Computed values

optPBE-vdW run on Mg2GaO4 (I4/mmm, tetragonal), in the Mg2AlO4 lattice finished: density of states within about 0.2 eV of the Fermi level = 0.718 states/eV per atom
HSE run on HfMoW2Si4 (Pmmm, orthorhombic) finished: density of states within about 0.2 eV of the Fermi level = 0.437 states/eV per atom
r2SCAN+rVV10 run on Nb2Sn2S7Se (P3m1) finished: density of states within about 0.4 eV of the Fermi level = 0.325 states/eV per atom, shear modulus (Hill average) = 26.29 GPa, Young's modulus (Hill average) = 64.76 GPa, elastic constant C11 = 147.0 GPa, elastic constant C12 = 37.04 GPa, elastic constant C13 = 11.49 GPa
rVV10 run on NiCuAl (Imma, orthorhombic), 3 GPa finished: density of states within about 0.2 eV of the Fermi level = 0.512 states/eV per atom
SevenNet-0 (machine-learned potential) run on AgIn2F7 (R-3m, rhombohedral) finished: lowest optical phonon at the zone centre (negative if imaginary) = 43.90 cm⁻¹
MS-B86bl run on CuAsSe4 (C2/c, monoclinic) finished: theoretical band gap = 0.00 eV
TASK run on nitrogen (N) (Immm, orthorhombic), 4.5 GPa finished: electron effective mass = 1.50 electron masses
GGA-PBEsol run on KNiRhCl6 (P312) finished: largest spin moment on one atom = 1.413 μB
vdW-DF3-opt2 run on Pd2In3 (P-3m1, trigonal) finished: density of states within about 0.2 eV of the Fermi level = 0.302 states/eV per atom
r²SCAN run on CeLi2In (P4/mmm, tetragonal), shear strain of +3% between the [001] and [100] directions finished: density of states within about 0.2 eV of the Fermi level = 1.153 states/eV per atom, mean Fermi velocity = 2.471 10⁵ m/s, energy relative to the unstrained cell = 2.110 meV/atom, shear stress = 1.054 GPa
HSE run on Hf4Ir3Au (Pm, monoclinic) finished: theoretical band gap = 0.00 eV
PET-OMat-S (machine-learned potential) run on CdHgSSe (I-4m2) finished: shear modulus (Hill average) = 15.62 GPa, Young's modulus (Hill average) = 42.16 GPa, highest zone-centre vibration of the computed cell = 252.3 cm⁻¹, energy relative to the Pmm2 order = -0.791 meV/atom, Poisson's ratio (Hill average) = 0.349, longitudinal speed of sound in a polycrystal = 3.298 km/s
r²SCAN run on Nb2Mo3 (R-3m, rhombohedral) finished: density of states within about 0.2 eV of the Fermi level = 0.526 states/eV per atom
HSEsol run on Mo4IrRhNi2 (P4/mmm, tetragonal) finished: volume = 13.3 Å³ per atom
GGA-PBEsol run on M-europium orthotantalate finished: lattice constant a = 7.029 Å, lattice constant b = 11.00 Å, lattice constant c = 5.085 Å, density = 8.746 g/cm³, mean distance to the nearest neighbour = 1.978 Å, β of the conventional cell = 130.0 °
GGA-PBEsol run on BaCuTe2 (P4/nmm, tetragonal), +1% (001) biaxial strain, out-of-plane dimension fixed finished: density of states within about 0.2 eV of the Fermi level = 0.240 states/eV per atom, energy relative to the unstrained cell = 2.033 meV/atom, mean in-plane stress, positive in tension = 1.030 GPa
optB86b-vdW run on CaLaAuCd (F-43m, cubic) finished: density of states within about 0.2 eV of the Fermi level = 0.729 states/eV per atom, mean Fermi velocity = 4.214 10⁵ m/s
HSE06+BSE run on orthorhombic perovskite strontium zirconate (Pnma, orthorhombic), +2.4% [100] uniaxial strain finished: refractive index at 589 nm with excitons = 2.161
r²SCAN run on Mg2Cu (Fm-3m) finished: volume = 20.1 Å³ per atom; vs experiment: Mg2Cu (Fddd): volume 18.22 Å³/atom (diffraction)
GGA-PBEsol run on GdAu2Li (Fm-3m, cubic) finished: formation energy = -0.66 eV per atom
LDA run on Cu3Pd3C2 (R32, rhombohedral) finished: density of states within about 0.2 eV of the Fermi level = 0.419 states/eV per atom
r²SCAN run on LaCoH5 (Immm, orthorhombic), 4 GPa finished: theoretical band gap = 0.00 eV
GGA-PBEsol run on Au3Ni5 (I-4m2, tetragonal), ferromagnetic finished: volume = 12.9 Å³ per atom
rMS-RPBEl run on Mn6FeGaO2 (Fm-3m, cubic), in the Mn6FeGaN2 lattice finished: magnetic moment = 1.84 μB per atom
BEEF-vdW run on Rh3Pt5 (I-4m2, tetragonal) finished: formation energy = -0.01 eV per atom
GGA-PBEsol run on KSrCO3F (P-6m2, hexagonal), -3% (0001) biaxial strain finished: static dielectric constant = 9.1
HSE run on NbIr2Al5 (I4/mmm, tetragonal) finished: elastic constant C33 = 268.0 GPa, elastic constant C44 = 105.8 GPa, Poisson's ratio (Hill average) = 0.229, longitudinal speed of sound in a polycrystal = 6.105 km/s, transverse speed of sound in a polycrystal = 3.621 km/s, elastic Debye temperature = 485.9 K
GGA-PBEsol run on Ba2Ni2Pd2Sb3 (I-4m2, tetragonal) finished: bulk modulus = 76 GPa
MACE-MPA-0 (machine-learned potential) run on PbHOBr (P63mc, hexagonal) finished: shear modulus (Hill average) = 11.70 GPa, Young's modulus (Hill average) = 31.80 GPa, elastic constant C11 = 54.35 GPa, elastic constant C12 = 31.70 GPa, elastic constant C13 = 27.39 GPa, elastic constant C33 = 56.11 GPa
r2SCAN+D3(BJ) run on Ga2ClBr5 (Pm) (remark: doubtful) finished: hole mass (harmonic mean over directions) = 1.626 m_e
r²SCAN run on TiCoGa2 (Cmcm, orthorhombic), in the ZrCoGa2 lattice finished: density of states within about 0.2 eV of the Fermi level = 0.570 states/eV per atom, shear modulus (Hill average) = 49.37 GPa, Young's modulus (Hill average) = 126.4 GPa, Poisson's ratio (Hill average) = 0.281, longitudinal speed of sound in a polycrystal = 4.903 km/s, transverse speed of sound in a polycrystal = 2.708 km/s
r²SCAN run on Mg2PdAl (P4/mmm, tetragonal), -3.6% [100] uniaxial strain finished: volume = 16.7 Å³ per atom